DFT results

Compound & Symmetry & Case & Functional & Volume [Å3/atom] & lab value \\
\hline
Ca$_4$Ag$_3$AuP$_4$ & Imm2 & - & r2SCAN+SOC & 20.8 & - \\
Mg$_4$RhAu & P4/mmm & - & WC & 17.7 & - \\
Nb$_6$SbAl & Pm-3 & - & r2SCAN & 18.0 & - \\
Sr4SnTe5 & I4/mmm & - & PBEsol & 35.2 & - \\
Rh2PtCu3 & Pm & - & PET-OMAD-S (machine-learned potential) & 12.8 & - \\
CuNi2Co & P4/mmm & - & EAM (force field) & 11.2 & - \\
Ba$_2$MgCu & R3m & - & PBEsol & 39.1 & - \\
ZrAgZn2 & Fm-3m & - & r2SCAN & 16.6 & - \\
AuAs & Cmcm & - & PET-OMAD-S (machine-learned potential) & 21.1 & - \\
bismuth oxytelluride (Bi$_2$O$_2$Te) & I4/mmm & (001) biaxial strain, ε = -0.8% & HSE06 & 19.9 & - \\
FeIr$_3$Al$_2$ & P-3m1 & - & HISS & 13.3 & - \\
tetragonal rutile stannic oxide & - & +0.8% uniaxial strain parallel to [110] & PET-OMat-S (machine-learned potential) & 12.7 & unstrained SnO2 (P42/mnm): volume 11.97 Å³/atom (diffraction) \\
CaZnO$_2$ & P3$_1$21 & - & r2SCAN & 13.7 & - \\
RbO3Cl & P21/m & - & PBEsol & 19.3 & RbO3Cl (R3m): volume 17.51 Å³/atom (diffraction) \\
LaHBrI & R3m & - & PET-MAD-S 1.6+D3(BJ) (machine-learned potential) & 27.7 & - \\
Ga4PSb3 & R3m & - & PET-MAD-S 1.6 (machine-learned potential) & 26.7 & - \\
YPd$_2$Al & P6$_3$/mmc & pressure: 12 GPa & r2SCAN+SOC & 17.1 & - \\
cadmium(II) telluride (CdTe) & P4$_2$/mnm & - & bond-order (force field) & 36.5 & CdTe (F-43m): volume 34.01 Å³/atom (diffraction) \\
CdV2Te4 & C2/m & - & LDA & 24.9 & - \\
Co$_2$AgSn$_4$ & R-3m & - & BLYP & 22.0 & - \\
Zr$_4$GaC$_2$S & P-6m2 & - & vdW-DF3-opt1 & 15.9 & - \\
RuCd$_2$ & P4/mmm & - & LDA & 20.2 & - \\
MgCd2HgSeTe3 & Cm & - & HSE06 & 33.3 & - \\
potassium fluoroselenite (KSeO$_2$F) & P2$_1$/m & -0.8% uniaxial strain parallel to [100] & OFR2 & 17.7 & - \\
Na$_2$TaBiO$_6$ & R3 & (10-10) biaxial strain, ε = +0.8% & r2SCAN & 12.5 & - \\
strontium monoaluminate (SrAl$_2$O$_4$) & C2 & (010) biaxial strain, ε = +1.5% & PBEsol & 13.9 & unstrained SrAl2O4 (P21): volume 13.71 Å³/atom (diffraction) \\
magnesium dicarbide (MgC$_2$) & P4$_2$/mnm & - & vdW-DF3-opt1 & 12.6 & - \\
InGa$_5$P$_5$Sb & P3m1 & (0001) biaxial strain, ε = -1.2% & optB88-vdW & 23.1 & - \\
In3Al3Sb2As4 & P3m1 & at 2 GPa & r2SCAN & 26.9 & - \\
Ga$_5$NAs$_4$ & I-4 & - & r2SCAN+SOC & 19.9 & - \\
NbGa & Cmcm & - & r2SCAN+SOC & 16.5 & - \\
Sr$_3$Zn$_3$BiAs$_2$H$_3$ & R3 & - & r2SCAN+D3(BJ)-ATM & 19.6 & - \\